Simulation summary

When TaS$_2$F (Imma) is calculated with GGA-PBEsol, the formation energy is -1.31 eV atom⁻¹.
When GaIn$_4$PAs$_4$ (R3m) is calculated with PET-OMat-S (machine-learned potential), the formation energy is -0.24 eV atom⁻¹.
We ran r²SCAN+D3(BJ) on BeCuAgSiS4 (I-4) and found that its static ε$_r$ is 8.4.
We ran PET-OMAD-S (machine-learned potential) on Ga$_2$In$_2$PAs$_3$ (R3m) and found that its average volume per atom is 24.8 Å³ per atom.
Measurements on GaTe0.5Se0.5 (alloy, monoclinic, C2/m) find a band gap of 1.8 eV (nanostructure, photoluminescence). We ran HSE03 on ordered GaTe$_{0.5}$Se$_{0.5}$ (R3m) (under biaxial strain of +3% in the (0001) plane) and found that its computed E$_{gap}$ is 0.68 eV.
When TaRu2Sb (P4/mmm) (on the lattice of HfRu2Sb) is calculated with r²SCAN, the basal-plane ρλ is 15.73 10⁻¹⁶ Ω m² and the c-axis resistivity–mean free path product is 4.909 10⁻¹⁶ Ω m².
When ordered Al$_{0.25}$In$_{0.75}$ (P6$_3$/mmc) is calculated with GGA-PBEsol, the density of states within about 0.4 eV of the Fermi energy is 0.464 states/eV per atom and the Γ-point frequency of the computational cell's topmost phonon branch is 154.0 cm^-1.
In the lab, AlYO3 (perovskite, Pnma) shows a formation enthalpy of -1813.4 kJ/mol (298 K). We ran vdW-DF2 on AlYO$_3$ (P6$_3$cm) and found that its formation energy is -3.69 eV atom⁻¹.
We ran r²SCAN on CdB$_2$SiO$_6$ (R$\bar{3}$) and found that its electron effective mass m* is 0.57 m_0.
When ordered In$_{0.8}$Al$_{0.2}$N (I$\bar{4}$m2) is calculated with PET-OMat-S (machine-learned potential), the lowest optical phonon frequency at Γ (imaginary shown as negative) is 81.80 cm^-1, the average κ$_L$ at room temperature is 52.91 W/(m·K), the lattice contribution to the thermal conductivity normal to the c axis at room temperature is 61.98 W/(m·K) and the average lattice thermal conductivity of the isotopically pure crystal at room temperature is 53.30 W/(m·K).
We ran PET-OMat-S (machine-learned potential) on HgNaI$_3$ (C2/m) and found that its Voigt–Reuss–Hill shear modulus is 3.84 GPa, its Hill-averaged Young's modulus is 10.24 GPa, its ν (Hill average) is 0.334, its longitudinal sound velocity v$_l$ (polycrystalline) is 1.812 km s⁻¹, its polycrystalline transverse sound velocity is 0.904 km s⁻¹ and its Debye characteristic temperature from elastic data is 86.36 K.
When TaZr$_3$Si$_4$Te$_4$ (I4mm) is calculated with rVV10, the formation energy is -0.61 eV atom⁻¹.
When Mg3HgSe4 (P-43m) is calculated with LDA (VWN), the m$_h$* (harmonic average over directions) is 0.330 m_0.
When MgCd4O5 (I-4) is calculated with r²SCAN+rVV10, the average volume per atom is 15.1 Å³ per atom.
When SnCdRhRu (F$\bar{4}$3m) is calculated with rev-vdW-DF2 (remark: without LO-TO splitting), the highest Γ-point phonon frequency is 192 cm^-1.
We ran DFT-LDA on ordered Rb$_{0.8}$K$_{0.2}$H (R$\bar{3}$m) (remark: doubtful) and found that its electron effective mass m* is 0.41 m_0.
We ran CHGNet 0.3.0 (machine-learned potential) on Ga$_3$AlCaO$_7$ (P1) (under uniaxial strain of +2% in the [010] direction) and found that its E$_{strain}$ is 1.062 meV/atom and its uniaxial stress (+ tensile, − compressive) is 1.266 GPa.
When NbMo3 (Fm-3m) is calculated with MACE-MPA-0 (machine-learned potential), the formation energy is -0.08 eV atom⁻¹.
We ran GGA-PBEsol on ScRbTe$_2$ (P6$_3$/mmc) and found that its formation energy is -1.23 eV atom⁻¹.
When Zn$_2$Ir$_2$La (I4/mmm) is calculated with MACE-MPA-0 (machine-learned potential), the Voigt–Reuss–Hill shear modulus is 10.89 GPa, the Hill-averaged Young's modulus is 31.63 GPa, the elastic stiffness coefficient c$_{11}$ is 145.0 GPa, the elastic stiffness coefficient c$_{12}$ is 84.19 GPa, the elastic stiffness coefficient c$_{13}$ is 98.83 GPa and the elastic stiffness coefficient c$_{33}$ is 134.4 GPa.
We ran PET-OMAD-S (machine-learned potential) on Sc4PSe3 (Pm-3m) (+2% biaxial strain in the (111) plane) (remark: without LO-TO splitting) and found that its highest Γ-point phonon frequency is 287 cm^-1.
When Cu2GeSeTe2 (Cmc21) is calculated with r²SCAN (remark: without LO-TO splitting), the highest Γ-point phonon frequency is 229 cm^-1.
When Cu$_2$VTiGe$_4$ (P4mm) is calculated with PET-OMAD-S (machine-learned potential), the Voigt–Reuss–Hill shear modulus is 65.57 GPa, the Hill-averaged Young's modulus is 168.2 GPa, the elastic stiffness coefficient c$_{11}$ is 194.1 GPa, the elastic stiffness coefficient c$_{12}$ is 114.5 GPa, the elastic stiffness coefficient c$_{13}$ is 93.90 GPa and the elastic stiffness coefficient c$_{33}$ is 173.0 GPa.
We ran SCAN on CoMoNbTi (F$\bar{4}$3m) and found that its average volume per atom is 15.1 Å³ per atom.